Computed values

Gd2PI2 (space group P-3m1); r2SCAN+rVV10; shear modulus 18 GPa; tensile modulus 44 GPa
MgGa2SnN4 (space group Pmn21); r2SCAN; volume 13 Å³ per atom
CuHg2BS4 (space group I-4); r2SCAN+rVV10; volume 19 Å³ per atom
Ba2As2Se5 (space group P2_1); r2SCAN; volume 30 Å³ per atom [measured: volume 29.21 Å³/atom (293 K, diffraction)]